HSE06+D3(BJ) gives TlSiS3 (P-31m, #162) a computed band gap of 1.01 eV. DFT (PBEsol) predicts that CaMgSeS (Amm2, #38) (-1.2% uniaxial strain along [010]) has a computed band gap of 2.56 eV. hybrid DFT (HSE06) gives TaNbTi (Imma, #74) a computed band gap of 0.00 eV. hybrid DFT (HSE06) gives ordered Mg0.25Zn0.75O (Cmmm, #65) (-1.6% uniaxial strain along [100]) a computed band gap of 3.18 eV. When Mg0.25Zn0.75O (alloy, wurtzite, P63mc) is measured, the band gap is 3.8 eV (film, 300 K, optical absorption). hybrid DFT (HSE06) gives alpha-tantalum hemicarbide (+0.8% biaxial strain in the (11-20) plane) a computed band gap of 0.00 eV. When unstrained Ta2C (P-3m1) is measured, the band gap is 0 eV (a metal, no gap). evGW@r2SCAN gives CuBC4N4 (P-43m) a computed band gap of 6.31 eV. HSEsol gives GaBP2 (P3m1, #156) a computed band gap of 0.71 eV. QSGW predicts that γ-magnesium orthogermanate (-1.5% uniaxial strain along [001]) has a computed band gap of 7.50 eV. In experiments on Mg2GeO4 (spinel, Fd-3m), the optical gap is 5.1 eV (film, spectroscopic ellipsometry). DD-RSH-CAM gives K2TlAsCl6 (R3, #146) (+1.6% biaxial strain in the (11-20) plane, other dimensions held) (remark: doubtful: the cells may differ in a second way, such as a distortion that only some of them made, so their differences needn't come from the stated change) a computed band gap of 4.44 eV. DFT-LDA gives LaCePt2In6 (Amm2) a computed band gap of 0.00 eV. r2SCAN+SOC gives c-Zr3N4 (I-43d) (+2% biaxial strain in the (001) plane, other dimensions held) a computed band gap of 1.05 eV. Experimentally, unstrained Zr3N4 (cubic (c-Zr3N4), I-43d) has a band gap of 1.6 eV. hybrid DFT (HSE06) gives W3Al4 (I4/mmm, #139) a computed band gap of 0.00 eV. DFT-LDA predicts that KAuF6 (potassium hexafluoroaurate) (R-3, #148) has a computed band gap of 2.23 eV. hybrid DFT (HSE06) gives MgSnSe2 (R-3m, #166) a computed band gap of 0.71 eV. DFT (r2SCAN) predicts that CaY2InS (P4/mmm) has a computed band gap of 0.00 eV. PBE0-1/3 gives Lu2O2HF (R3m, #160) a computed band gap of 7.16 eV. QSGW predicts that RbScSe2 (P-3m1, #164) has a computed band gap of 3.33 eV. DFT (r2SCAN) predicts that NaCl-type barium telluride has a computed band gap of 2.00 eV. LAK gives Ta7Ir (Pm-3, #200) a computed band gap of 0.00 eV. vdW-DF3-opt2 predicts that ordered Rb0.5K0.5O3 (C2/m, #12) has a computed band gap of 0.00 eV. hybrid DFT (HSE06) predicts that Zn2Ga2O5 (R3m, #160) has a computed band gap of 3.00 eV. DFT (PBEsol) gives SrYCd4 (I-4m2, #119) (on the lattice of SrYGa4) a computed band gap of 0.00 eV. HSE12s gives HP3-silicon disulfide (+0.75% uniaxial strain along [110]) a computed band gap of 4.31 eV. CAM-B3LYP predicts that RbMgAs (P4/nmm, #129) has a computed band gap of 4.30 eV. hybrid DFT (HSE06) predicts that CdHgZn2S4 (P-42m) (+1.8% shear strain between [110] and [001]) has a computed band gap of 1.97 eV. DFT-LDA gives tetragonal CsAgCl2 a computed band gap of 2.44 eV. When CsAgCl2 (Cmcm) is measured, the optical gap is 4.38 eV (powder, indirect, microcrystals grown with NaCl additive (Na/Ag = 0.5), Tauc plot). vdW-DF3-opt1 gives Hf3WCN3 (Amm2, #38) a computed band gap of 0.00 eV. hybrid DFT (HSE06) gives Sn5S2Se2Te (R3m) (+1.2% biaxial strain in the (10-10) plane) a computed band gap of 0.24 eV. N12-SX predicts that La4N2Te3 (C2/c) (on the lattice of La4N2Se3) has a computed band gap of 1.58 eV. hybrid DFT (HSE06) predicts that Al2NP (Cm, #8) has a computed band gap of 0.97 eV. DFT-LDA gives Ca6S5 (C2/m, #12) (remark: doubtful: the gap is so narrow that the bands may be crossed or inverted) a computed band gap of 0.14 eV. DFT (PBEsol) gives Ba2ZnAgN (P4/mmm, #123) a computed band gap of 0.00 eV.